When orthorhombic Cs3RbIr2Cl2Br10 in No. 25 (under 2 GPa pressure) is calculated with HSE12 (remark: doubtful: the run may have ended in a false, metastable or unconverged electronic or spin state), the magnetic moment per atom is 0.00 μB/atom.
We ran PET-MAD-S 1.6 (machine-learned potential) on monoclinic Sr4PBr5 in No. 12 and found that its B0 is 19 GPa.
When orthorhombic MoIrCo5Al in No. 38 (biaxially strained by -0.5% in the (100) plane) is calculated with rSCAN (remark: doubtful: the average over energy may be far from the value at the Fermi level itself, and can even change the other way), the DOS within ~0.2 eV of EF is 1.100 states/eV per atom.
When A15 Ti3Pt is calculated with MEAM (force field), the cell volume per atom is 16.5 A^3/atom. Experiment gives it a volume of 15.91 Å³/atom (diffraction).
When tetragonal TiW4 in No. 87 is calculated with EAM (force field) (remark: without LO-TO splitting), the ω_max(Γ) is 290 1/cm.
When LuSe5 in Cmcm is calculated with HSE06+D3(BJ), the calculated Eg is 0.00 eV.
When monoclinic Hf2Ta6SiGe3 in No. 5 is calculated with DFT (LDA), the DOS within ~0.4 eV of EF is 0.584 states/eV per atom.
We ran DFT-HSE06 on Fe2Cu4SeS3 in Cm (remark: doubtful: it includes the strain energy of another functional's geometry) and found that its enthalpy of formation is 0.04 eV/atom.